crystal & symmetry & method & result & lab value \\
\hline
CaGa5 & Immm & DFT (r2SCAN) & reflectance (450 nm) 72 %; reflectance (550 nm) 75 %; reflectance (633 nm) 75 %; reflectance (650 nm) 75 % & - \\
orthorhombic AuZn$_2$ & Cmcm & DFT (r2SCAN) & resistivity times mean free path along worst axis 10.6 ×10⁻¹⁶ Ω m² & - \\
tetragonal Ti$_3$Mn$_2$Ag & P4/mmm & DFT (r2SCAN) & absorption of a small sphere in water (400 to 700 nm) 8.7 μm²/μm³; absorption of a small sphere in water (700 to 1350 nm) 4.0 μm²/μm³ & - \\
orthorhombic MgZrRh & Pnma & DFT (r2SCAN) & absorption of a small sphere in water (400 to 700 nm) 16 μm²/μm³; absorption of a small sphere in water (700 to 1350 nm) 5.8 μm²/μm³ & - \\
tetragonal Cu$_3$SnS$_4$ & I$\bar{4}$2m & DFT (r2SCAN) & elastic constant (C11) 103 GPa; elastic constant (C12) 70.1 GPa; elastic constant (C13) 68.8 GPa; elastic constant (C33) 106 GPa; elastic constant (C44) 42.3 GPa; elastic constant (C66) 41.9 GPa & - \\
rhombohedral Lu$_2$NiTiO$_6$ & R$\bar{3}$ & r2SCAN+U & energy above hull 92 meV/atom; density 8.06 g/cm³ & - \\
tetragonal CaNiPdSi$_2$ & I$\bar{4}$m2 & DFT (r2SCAN) & permittivity at 633 nm (ε1) -4.7; permittivity at 633 nm (ε2) 8.8 & - \\
Ca3Mg2Fe(CO3)6 & P-1 & hybrid DFT (HSE06) & sizes of the largest moments within atomic spheres (Fe) 3.49 μB & - \\
tetragonal FeSnOS & P4/nmm & DFT (r2SCAN) & largest spin moment within a sphere 3.39 μB & - \\
monoclinic Tl$_5$AcTe$_4$ & C2/m & r2SCAN+rVV10 & volume 36 Å³/atom & - \\
monoclinic Zn$_2$Te$_3$O$_8$ & C2/c & hybrid DFT (HSE06) & calculated band gap 4.8 eV & band gap = 3.75 eV (single crystal, optical absorption) \\
tetragonal CoGa$_5$ & I4/mcm & DFT (r2SCAN) & interband ε2 (0.5 eV) 31; interband ε2 (0.75 eV) 25; interband ε2 (1 eV) 29; interband ε2 (1.25 eV) 28; interband ε2 (1.5 eV) 45; interband ε2 (2 eV) 52 & - \\
hexagonal Hf$_6$TiSb$_2$ & P$\bar{6}$2m & DFT (r2SCAN) & interband ε2 (0.5 eV) 56; interband ε2 (0.75 eV) 58; interband ε2 (1 eV) 41; interband ε2 (1.25 eV) 33; interband ε2 (1.5 eV) 26; interband ε2 (2 eV) 27 & - \\
tetragonal Ta$_4$CoNi & P4/mcc & DFT (r2SCAN) & states at the Fermi level per eV per atom of its element (Ta 5d) 0.93; states at the Fermi level per eV per atom of its element (Co 3d) 0.65; states at the Fermi level per eV per atom of its element (Ni 3d) 0.38 & - \\
monoclinic RbCu$_3$F$_6$ & C2 & DFT (r2SCAN) & nearest neighbours (Cu–F) 1.90 Å; nearest neighbours (Rb–F) 2.69 Å & - \\
Sc4CO & Imma & DFT (r2SCAN) & elastic constant (C11) 191 GPa; elastic constant (C12) 32.9 GPa; elastic constant (C13) 73.1 GPa; elastic constant (C22) 202 GPa; elastic constant (C23) 80.9 GPa; elastic constant (C33) 152 GPa & - \\